DFT (PBEsol) gives Ti6In2O [Fm-3m] a bulk modulus of 139 GPa.
BEEF-vdW predicts that NiCo3Lu2Si4 [I212121] has a density of states within about 0.4 eV of the Fermi level of 0.649 states/eV per atom.
DFT (PBEsol) gives BeP2 [P21/c] a calculated smallest direct gap of 0.953 eV.
HSE06 hybrid DFT gives CoFe3Si4 [R3] (remark: doubtful) a formation energy of -0.18 eV per atom.
DFT (PBEsol) predicts that VGaMg2O6 [R3] has a volume of 10.0 Å³ per atom.
RPA@PBEsol predicts that GaMn4 [I4/m] (remark: doubtful: it includes the strain energy of another functional's geometry) has a formation energy of -0.04 eV per atom.
HSE06 hybrid DFT predicts that ordered Hg0.25Cd0.75S [R3m] (on the lattice of HgZn3S4) has a calculated smallest direct gap of 1.891 eV.
r2SCAN meta-GGA gives Al4NiCoW2 [P4mm] a density of states within about 0.2 eV of the Fermi level of 0.496 states/eV per atom, a shear modulus (Hill average) of 90.33 GPa, a Young's modulus (Hill average) of 235.1 GPa, an elastic constant C11 of 392.1 GPa, an elastic constant C12 of 77.13 GPa and an elastic constant C13 of 148.4 GPa.
PET-MAD-S 1.6+D3(BJ) (machine-learned potential) predicts that AlGaNb2O8 [Cm] (+1% uniaxial strain along [001]) has a volume of 12.1 Å³ per atom.
HSE06 hybrid DFT predicts that GaBiSn2Se2S3 [Cm] (on the lattice of Sn2BiSbSe2S3) has a calculated band gap of 1.15 eV.
HSE06 hybrid DFT predicts that La4AsPTe2 [Pmm2] (-3% biaxial strain in the (001) plane, other dimensions held) has a density of states within about 0.2 eV of the Fermi level of 0.258 states/eV per atom, an energy relative to the unstrained cell of 29.40 meV/atom and a mean in-plane stress, positive in tension of -5.392 GPa.
vdW-DF-cx gives TiMoZrHfO8 [P222] (-0.8% uniaxial strain along [010]) a net magnetic moment of 0.17 μB per atom.
DFT-LDA predicts that InPdCoHf [P-43m] has a calculated band gap of 0.00 eV.
v2-sregTM gives Ni2VSi3 [Fmmm] a net magnetic moment of 0.15 μB per atom.
rVV10 gives ReHfS2Se2 [P-3m1] a bulk modulus of 39 GPa.
DFT (PBEsol) predicts that Ag2HgSnSe3Te [Cm] has a formation energy of -0.17 eV per atom.
vdW-DF2 predicts that C5H10N2O5 [C2/c] (at 0.5 GPa) (remark: doubtful) has a hole mass (harmonic mean over directions) of 8.267 m_e.
TASK gives RhNi4 [I4/mmm] a density of states within about 0.2 eV of the Fermi level of 1.230 states/eV per atom, a spin polarisation near the Fermi level of -75.81 % and a largest spin moment on one atom of 0.860 μB.
PET-OMat-S (machine-learned potential) gives Y3ScGeBiS2 [Pm] a volume of 24.1 Å³ per atom.
bond-order (force field) gives wurtzite GaAs a volume of 22.7 Å³ per atom. Experimentally, GaAs (F-43m) has a volume of 22.59 Å³/atom (diffraction).
DFT (PBEsol) gives Bi2ZnNb6 [P-62m] a lowest optical phonon at the zone centre (negative if imaginary) of 42.55 cm⁻¹.
LDA (VWN) predicts that Pb2Ir [Fm-3m] has a density of states within about 0.2 eV of the Fermi level of 0.419 states/eV per atom and a mean Fermi velocity of 7.383 10⁵ m/s.
rev-vdW-DF2 predicts that Pt3V2S6Se4 [P3m1] (on the lattice of Nb2Pt3S6Se4) has a density of states within about 0.4 eV of the Fermi level of 0.419 states/eV per atom, a spin polarisation near the Fermi level of 61.49 % and a largest spin moment on one atom of 1.272 μB.
DFT (PBEsol) predicts that AuBa2LiAs2 [P-6m2] has a volume of 26.3 Å³ per atom.